Computed values

r²SCAN0 run on BeCO3 [P3121] finished: theoretical energy gap = 9.4 eV
r²SCAN+D4 run on SiHF3 [#36] finished: ρ = 2.09 g/cm³, energy above the convex hull of competing phases = -5 meV atom⁻¹
r²SCAN+rVV10 run on AgK3Cs2As2 [#194] finished: ρ = 3.54 g/cm³, atomization energy per atom = 2.18 eV atom⁻¹
HSE06 run on ZnLi2B2O5 [#14] finished: theoretical energy gap = 6.3 eV
r²SCAN run on MnMgLiTe3 [#8] finished: largest site-resolved magnetic moment = 4.10 Bohr magnetons, saturation magnetic polarisation J_s = 0.25 T, absolute DOS spin polarization at E_F = 100 %, energetic preference for ferromagnetism over the lowest-lying alternative ordering = 39 meV per magnetic atom
r²SCAN+rVV10 run on TcNbCl6 [#5] finished: formation energy = -1.3 eV atom⁻¹
r²SCAN run on FeMnB [#69] finished: largest site-resolved magnetic moment = 2.51 Bohr magnetons, saturation magnetic polarisation J_s = 1.90 T, absolute DOS spin polarization at E_F = 20 %, energetic preference for ferromagnetism over the lowest-lying alternative ordering = 37 meV per magnetic atom
optB86b-vdW run on BiPbO2F [#129] finished: theoretical smallest direct band-gap energy E_g,dir = 2.12 eV
PBE force theorem, mean field run on Fe2MnN [#139], transition: Curie finished: Curie temperature T_C in the mean-field approximation (force theorem) = 1675 K
r²SCAN run on Ga4Au4Sr [#97] finished: theoretical energy gap = 0.0 eV
r²SCAN run on half-Heusler CdLiAs, spin-restricted finished: incompressibility = 52 GPa
PBE run on Ga2Pd3Ce [#191] finished: formation energy = -0.7 eV atom⁻¹
r²SCAN+U run on TcVO4 [#109] finished: altermagnetic (AM) stabilisation energy ΔE = min(E_non-AM) − min(E_AM) = -19.2 meV per magnetic atom
r²SCAN run on MoRbF4 [#36] finished: magnetization M = 0.0 Bohr magnetons per atom
PBE run on Ir5CoULi [#123] finished: formation energy = -0.3 eV atom⁻¹
r²SCAN+rVV10 run on β-VLi3O4 finished: ρ = 2.73 g/cm³, energy above the convex hull of competing phases = -151 meV atom⁻¹, atomization energy per atom = 5.22 eV atom⁻¹
r²SCAN+U run on Pa2Co2O7 [#227] finished: theoretical energy gap = 2.4 eV
r²SCAN run on MnLiO2 [#5] finished: theoretical energy gap = 0.0 eV
r²SCAN+D4 run on TeClF5 [#9] finished: theoretical energy gap = 3.9 eV
PBE run on RbLiWO4 [I-4] finished: ρ = 4.08 g/cm³, energy above the convex hull of competing phases = -43 meV atom⁻¹, atomization energy per atom = 5.60 eV atom⁻¹
LDA run on NaLa2PS2 [P-3m1], compare: mixture finished: volume in the local-density approximation = 24.66 Å^3/atom, formation energy in the local density approximation = -1.769 eV atom⁻¹
HSE06 run on HgSe [#75] finished: theoretical energy gap = 2.5 eV; vs experiment: HgSe (F-43m): band gap 0.0 eV (zero-gap material)
r²SCAN+rVV10 run on VF2 [#164] finished: magnetization M = 0.0 Bohr magnetons per atom
r²SCAN run on LiC [#71] finished: incompressibility = 44 GPa; vs experiment: bulk modulus 39 GPa (powder, synchrotron XRD in a diamond anvil cell)